MS-B86bl predicts that Pb₂Si₂CGe₃ (space group Cmm2) (remark: doubtful: it includes the strain energy of another functional's geometry) has a ΔE_f of 0.46 eV atom⁻¹.
DFT (r2SCAN) gives PbGe2Si5 (space group Pmm2) (at 8 GPa) (remark: doubtful) a RI at 589 nm of 4.467 and an extinction coefficient κ (λ = 589 nm) of 0.327.
hybrid DFT (HSE06) predicts that InAlSe₂ (space group I-42d) has a mass density of 4.420 g cm⁻³, a mean nearest-neighbour distance of 2.607 Å, a lattice parameter a of 7.227 Å, a c lattice constant of 8.624 Å and a ⟨d_NN⟩ (Se site, 2-fold coordination) of 2.395 Å.
DFT (r2SCAN) predicts that D019 V₃Sn has a V/N of 15.4 Å³ per atom. Measurements on it find a volume of 15.99 Å³/atom (diffraction).
DFT (r2SCAN) predicts that In2O3 (space group C2/m) has a mass density of 7.486 g cm⁻³, a mean nearest-neighbour distance of 2.139 Å, a lattice parameter a of 13.70 Å, a cell length b of 3.310 Å, a c lattice constant of 8.315 Å and a ∠(a, c) of the conventional cell of 101.5 °. Experimentally, In2O3 (cubic bixbyite, Ia-3) has a density of 7.17 g/cm³ (298 K).
HSE06+BSE predicts that Pb₂H₃Cl (space group P-3m1) (on the lattice of Pb2H3Br) has a lowest direct exciton binding energy of 0.209 eV, an excitation energy of the lowest-lying bright excitonic state of 2.259 eV and an E_onset (α = 10 μm⁻¹) of 2.071 eV.
DFT (PBEsol) gives NbZn₂ (space group I4/mmm) (remark: without LO-TO splitting) a top zone-centre optical mode of 216 1/cm.
hybrid DFT (HSE06) predicts that FePtSb₆ (space group C2/m) has a calculated min. direct gap of 0.455 eV.
SG4 gives Ga₅Al₂As₅Sb₂ (space group R3m) (+4.5% uniaxial strain along [0001]) a V/N of 25.0 Å³ per atom.
DFT (r2SCAN) gives Sc2Ni9Ga (space group P4/mmm) (remark: doubtful) a C44 of 114.5 GPa, a Voigt-Reuss-Hill Poisson ratio ν_VRH of 0.296, a polycrystalline longitudinal elastic wave velocity v_l of 5.957 km/s, an isotropic aggregate V_S of 3.207 km/s and a Debye characteristic temperature from elastic data of 466.2 K.
r2SCAN+SOC predicts that Hf₄Ru₃Zn (space group P4/mmm) (at 4 GPa) has a density of electronic states g(E) within roughly 0.2 eV on either side of the Fermi level of 0.203 states/eV per atom.
DFT-LDA predicts that AgSn (space group R-3m) has a V/N of 20.6 Å³ per atom.